Q: What does HSE give for reidite (ZrSiO₄) (No. 88) (at 12 GPa)?
A: The cell volume per atom is 9.4 Å³ per atom.
Measurements on ZrSiO4 (I41/a) at ambient pressure find a volume of 10.09 Å³/atom (diffraction).

Q: What does PET-MAD-S 1.6 (machine-learned potential) give for Al5P2As3 (I-4m2)?
A: The cell volume per atom is 21.9 Å³ per atom.